With DFT (PBEsol), we obtain for Cd5HgS3TeSe2 (space group Cm) an atomic volume of 28 Å³/atom.
With DFT (r2SCAN), we obtain for BaMg2Ti2O7 (space group Cmm2) an atomic volume of 12 Å³/atom.
Calculations on TaAg2Pt2 (space group Cm) with DFT (PBEsol) yield an atomic volume of 16 Å³/atom.
Calculations on CdAl4As4Se (space group Cm) with TM yield an atomic volume of 24 Å³/atom.
Calculations on GaAlN2 (space group Pca21) with MACE-MPA-0 (machine-learned potential) yield an atomic volume of 11 Å³/atom.
Calculations on Mn2Ga2Se5 (space group P-3m1) with rVV10 (remark: not the ground state) yield an atomic volume of 24 Å³/atom.
With DFT (PBEsol), we obtain for Ag3Sn (space group P63/mmc) an atomic volume of 18 Å³/atom. As measured, Ag3Sn (Pmmn) has a volume of 18.49 Å³/atom (diffraction).
With HISS, we obtain for Cu8In (space group I4/mmm) an atomic volume of 13 Å³/atom.
With DFT (r2SCAN), we obtain for Fr2MgF4 (space group I4/mmm) an atomic volume of 20 Å³/atom.
With DFT (PBEsol), we obtain for In3Al2P3Sb2 (space group R3m) an atomic volume of 27 Å³/atom.
Calculations on Nb2Ta3Al (space group R-3m) with PET-MAD-S 1.6 (machine-learned potential) yield an atomic volume of 18 Å³/atom.
With PET-OMat-S (machine-learned potential), we obtain for Cs2AsP2 (space group C2/m) an atomic volume of 39 Å³/atom.
With DFT (r2SCAN), we obtain for Sc2Rh4ZnSn (space group R-3m) an atomic volume of 16 Å³/atom.
With Stillinger-Weber (force field), we obtain for Zn4SSe3 (space group P3m1) an atomic volume of 22 Å³/atom.
Calculations on CsRbSb2S4 (space group C2) with DFT (r2SCAN) yield an atomic volume of 35 Å³/atom.
With DFT (r2SCAN), we obtain for Zr6C5O (space group C2/m) an atomic volume of 13 Å³/atom.
Calculations on Hf2PdGe2 (space group P4/mbm) with r2SCAN+SOC yield an atomic volume of 17 Å³/atom.
Calculations on Ti3Ta (space group Imm2) with PET-OMAD-S (machine-learned potential) (remark: doubtful: it relaxed to a cell whose proportions differ from the given one's by over 8%) yield an atomic volume of 17 Å³/atom.
With MACE-MPA-0 (machine-learned potential), we obtain for Sr3InO (space group P63/mmc) an atomic volume of 29 Å³/atom.
Calculations on CrNi5 (space group P-62m) with DFT (PBEsol) yield an atomic volume of 10 Å³/atom.
With MACE-MPA-0 (machine-learned potential), we obtain for cuprite Cu2O an atomic volume of 13 Å³/atom. In the lab, it shows a volume of 12.97 Å³/atom (diffraction).
Calculations on CdHgMgO3 (space group Cc) with MACE-MPA-0 (machine-learned potential) yield an atomic volume of 16 Å³/atom.
With PET-MAD-S 1.6+D3(BJ) (machine-learned potential), we obtain for AgAlTeSe (space group I212121) an atomic volume of 27 Å³/atom.
With DFT (PBEsol), we obtain for Sr2GeAsSb (space group P-1) (remark: doubtful: it relaxed to a cell whose proportions differ from the given one's by over 8%) an atomic volume of 31 Å³/atom.
With DFT (r2SCAN), we obtain for Hf2S (space group P-3m1) an atomic volume of 19 Å³/atom.
Calculations on Ti4Ni3Ag5Al4 (space group P-43m) with DFT (PBEsol) yield an atomic volume of 15 Å³/atom.
Calculations on Cr6SnSi (space group Pm-3) with DFT (r2SCAN) yield an atomic volume of 12 Å³/atom.
Calculations on YAlSi (space group I41md) with DFT (PBEsol) yield an atomic volume of 20 Å³/atom. In the lab, YAlSi (Cmcm) shows a volume of 19.57 Å³/atom (diffraction).
Calculations on YBi3C6N12 (space group R3) with hybrid DFT (HSE06) yield an atomic volume of 17 Å³/atom.
With PET-OMat-S (machine-learned potential), we obtain for Ag2GeSTe2 (space group Cmc21) an atomic volume of 29 Å³/atom.
With DFT (PBEsol), we obtain for Y2SSe2 (space group C2/m) an atomic volume of 27 Å³/atom.
Calculations on BeCu2GeSe4 (space group Amm2) with PET-OMAD-S (machine-learned potential) yield an atomic volume of 20 Å³/atom.